Computed values

Ti2Co [I4/mcm]
functional: DFT (LDA)
average volume per atom: 13.9 Å3/atom
lab value: Ti2Co (Fd-3m): volume 12.70 Å³/atom (diffraction)

Ta3Au [P4/mmm]
functional: DFT-PBEsol
B_0: 213 GPa

Bi2Si2O7 [C2/m], at 3 GPa
functional: hybrid DFT (HSE06)
calculated band-gap energy: 3.56 eV

Zn2PBr [I-42d], [001] axis strained uniaxially by -1.5%
functional: DFT (r2SCAN)
length of lattice vector a: 5.742 Å
unit cell dimension c: 11.34 Å
volumetric mass density: 4.295 g/cm³
mean nearest-neighbor separation: 2.384 Å
minimum first-shell distance around P: 2.271 Å
longest P–neighbour distance in the first coordination sphere: 2.271 Å